Computed values

Within HSE06+D3(BJ), AuHS [#39] is found to have a calculated electronic band gap of 2.61 eV.
Within PBEsol, GaO$_4$Ta [#216] (in the GaVO$_4$ lattice) is found to have a minimum optical phonon frequency ω$_{min}$ at the Γ point (imaginary modes negative) of -211.3 cm⁻¹, an average high-frequency dielectric constant of 2.337, a directionally averaged long-wavelength refractive index of 1.529 and a linear birefringence (e-ray index minus o-ray index) of 0.000.
Within r²SCAN, InTi2AlSb4 [R3m] is found to have an atomic volume of 28.7 A^3/atom.
Within PET-OMAD-S (machine-learned potential), CdZn2SSe2 [I-4m2] is found to have an atomic volume of 23.0 A^3/atom.
F$_2$O$_6$P$_2$S [#147] was studied in SevenNet-l3i5+D3(BJ) (machine-learned potential), where its heat of formation equals -1.62 eV per atom.
Within TPSS, InSn [#123] is found to have an atomic volume of 26.7 A^3/atom.
Within r²SCAN, AuZnZr$_2$ [#47] is found to have an electronic density of states near the Fermi level (within about 0.2 eV) of 0.798 states/eV per atom, a Fermi velocity averaged over the Fermi surface of 4.775 10⁵ m/s, an isotropically averaged Drude plasma energy of 5.772 eV and an orientationally averaged ρλ figure of merit of 8.812 10⁻¹⁶ Ω m².
Within r²SCAN, Ca$_4$CdMgPd$_4$ [#12] is found to have an average bond length from Mg to its 4 closest atoms of 2.666 Å and an average bond length from Cd to its 4 closest atoms of 2.744 Å.
Al$_2$MoNi [#225] ((001)-plane biaxial strain: +3%) was studied in PBEsol, where its electronic density of states near the Fermi level (within about 0.2 eV) equals 0.910 states/eV per atom, its Fermi velocity averaged over the Fermi surface equals 3.442 10⁵ m/s, its isotropically averaged Drude plasma energy equals 5.258 eV, its intraband plasma frequency ω$_p$ (E ∥ ab) equals 5.427 eV, its intraband plasma energy for polarisation parallel to the c axis equals 4.901 eV and its orientationally averaged ρλ figure of merit equals 7.288 10⁻¹⁶ Ω m².
AcBaGaO$_4$ [#107] was studied in r²SCAN, where its minimum optical phonon frequency ω$_{min}$ at the Γ point (imaginary modes negative) equals 87.79 cm⁻¹, its average high-frequency dielectric constant equals 4.304 and its directionally averaged long-wavelength refractive index equals 2.075.
CaGa$_3$Mg [#119] was studied in r²SCAN+SOC, where its electronic density of states near the Fermi level (within about 0.2 eV) equals 0.217 states/eV per atom.
delafossite CoO$_2$Pd [#166] (at p = 7.5 GPa) was studied in r²SCAN+rVV10 (remark: doubtful), where its intraband plasma energy for polarisation parallel to the c axis equals 0.236 eV. In the lab, CoO2Pd (R-3m) at ambient pressure shows a plasma energy of 0.285 eV (single crystal, along c, 295 K, polarized reflectance).
Within r²SCAN+rVV10, PtRu [#164] (in the RuNi lattice) is found to have an electronic density of states near the Fermi level (within about 0.2 eV) of 1.025 states/eV per atom and a Fermi velocity averaged over the Fermi surface of 4.313 10⁵ m/s.
LiNiP [#129] was studied in PBEsol, where its heat of formation equals -0.64 eV per atom.
YCu2As2 [P-3m1] was studied in optB88-vdW, where its electronic density of states near the Fermi level (within about 0.2 eV) equals 0.448 states/eV per atom.
Within PET-MAD-S 1.6+D3(BJ) (machine-learned potential), Ga$_8$Se$_7$Te [#156] (+0.75% [11-20] uniaxial strain) is found to have an atomic volume of 25.2 A^3/atom.